Simulation summary

formula, space group, system, functional, remark, result, measured
cubic In1 Pd3, "Pm-3m, #221", -, LDA+SOC, -, DOS near EF (about ±0.2 eV) 0.828 states/eV per atom, -
anatase titania, -, (100) plane strained biaxially by +1%, r2SCAN, -, "lowest zone-centre optic mode frequency (negative when imaginary) 132.9 cm^-1; average κL at 300 K 10.46 W m⁻¹ K⁻¹; lattice thermal conductivity perpendicular to the c axis at 300 K 12.43 W m⁻¹ K⁻¹; c-axis κ_lat at 300 K 6.509 W m⁻¹ K⁻¹; mean phonon thermal conductivity κph at 300 K, excluding phonon-isotope scattering 10.49 W m⁻¹ K⁻¹", "TiO2 (I41/amd): thermal conductivity = 13.9 W/(m K) (film, 345 nm, in the basal plane, 295 K, beam-offset time-domain thermoreflectance), thermal conductivity = 4.3 W/(m K) (film, 345 nm, along c, 295 K, time-domain thermoreflectance); TiO2 (anatase, I41/amd): thermal conductivity = 5.7 W/(m K) (300 nm polycrystalline sputtered film, through-thickness, electrical conductivity below 3 S/m, pulsed light heating thermoreflectance)"
trigonal Nb1 S1 Se3 Sn1, "P3m1, #156", -, r²SCAN+rVV10, -, DOS near EF (about ±0.2 eV) 0.621 states/eV per atom, -
orthorhombic La₂O₃ (lanthana), "Pnma, #62", -, PBEsol, -, atomic volume 15.4 Å³ per atom, La2O3 (Ia-3): volume = 18.62 Å³/atom (diffraction)
rhombohedral Pt1 Si2 Zr1, "R-3m, #166", -, r2SCAN, -, "DOS near EF (about ±0.2 eV) 0.183 states/eV per atom; average Fermi velocity 5.777 10⁵ m/s; Drude plasma energy ħω_p averaged over directions 3.606 eV; ħω_p,ab 3.418 eV; c-axis Drude plasma frequency 3.956 eV; bulk resistivity × MFP, directional mean 26.63 10⁻¹⁶ Ω m²", -
orthorhombic Ge4 Ti1 V1, "F222, #22", -, r2SCAN, -, atomic volume 15.1 Å³ per atom, -
hexagonal Co3 Cr1 Ir3 V1, "P-6m2, #187", -, r2SCAN, doubtful; without LO-TO splitting, highest-frequency Γ mode without LO–TO splitting 270 cm^-1, -
CrB-type vanadium monoboride, -, uniaxially strained by -2.4% along [010], r2SCAN, -, largest V–ligand distance in the first coordination shell 2.260 Å; mean transverse normal strain 0.359 %, -